Calculated properties

Zr6Ti2Re (space group C2/m, No. 12); r2SCAN; bulk modulus 104 GPa
Bi2In2Se5 (space group P-3m1, No. 164); r2SCAN+rVV10; bulk modulus 40 GPa
Tb4HfAl15 (space group R-3m, No. 166); r2SCAN; bulk modulus 87 GPa
LiTiRhSi (space group F-43m, No. 216); r2SCAN; bulk modulus 165 GPa
MgFe2As2 (space group P-4m2); r2SCAN; bulk modulus 65 GPa
NaLiMgTe2 (space group P3m1, No. 156); r2SCAN+rVV10; bulk modulus 27 GPa
Be9O6N2 (space group P63/mmc, No. 194); PBEsol; bulk modulus 215 GPa
Ag3Mg2O3 (space group R-3m); r2SCAN; bulk modulus 132 GPa
beta-digallium triselenide (space group Cc, No. 9); r2SCAN+rVV10; bulk modulus 38 GPa; vs experimental value: bulk modulus 51 GPa (powder, high-pressure X-ray diffraction)
In5O2 (space group P-3m1, No. 164); r2SCAN; bulk modulus 56 GPa
Sc6O5N (space group Pmmm); r2SCAN; bulk modulus 194 GPa
Li3Ag4AuSi4P8 (space group P2, No. 3); r2SCAN; bulk modulus 80 GPa
K3Ca2Mo2O8(AsO4) (space group C2/c, No. 15); r2SCAN; bulk modulus 45 GPa
Sc2Ti3O9 (space group Cmc21, No. 36); r2SCAN; bulk modulus 180 GPa
NaLi5P2 (space group P4/mmm); r2SCAN+rVV10; bulk modulus 45 GPa
Pb2Pt3O8 (space group R-3m, No. 166); r2SCAN; bulk modulus 88 GPa
alpha-tin(II) sulfide; r2SCAN; bulk modulus 25 GPa; vs experimental value: bulk modulus 36.6 GPa (synchrotron powder XRD under pressure)
CaMgSi4 (space group Immm, No. 71); r2SCAN; bulk modulus 62 GPa
Ni3BeZn2 (space group P-3m1, No. 164); r2SCAN; bulk modulus 176 GPa
MoTcN (space group P4/nmm, No. 129); PBEsol; bulk modulus 329 GPa
Ga4SnSb3 (space group I-42m, No. 121); r2SCAN; bulk modulus 50 GPa
Cs2MgHg2Te4 (space group C2/c, No. 15); r2SCAN+rVV10; bulk modulus 20 GPa
Gd3ScO (space group Pm-3m, No. 221); r2SCAN; bulk modulus 63 GPa
Ba3SiO (space group P63/m, No. 176); r2SCAN; bulk modulus 29 GPa
Ti3B2C2 (space group R-3m); r2SCAN; bulk modulus 256 GPa
Ba7Bi8O24 (space group Pm-3m, No. 221); r2SCAN; bulk modulus 121 GPa
Hf3(BO3)4 (space group I-43d, No. 220); r2SCAN; bulk modulus 86 GPa
BaZn2N2 (space group I41/amd); r2SCAN; bulk modulus 68 GPa
Ge3Si (space group P-4m2, No. 115); r2SCAN; bulk modulus 78 GPa
2H-silicon carbide; r2SCAN; bulk modulus 228 GPa; vs experimental value: SiC (cubic, F-43m): bulk modulus 210 GPa (293 K, polycrystal average from single-crystal data)
Rb3Ag (space group C2/m, No. 12); r2SCAN; bulk modulus 3 GPa
PbHfV2O8 (space group P-1, No. 2); r2SCAN+U; bulk modulus 111 GPa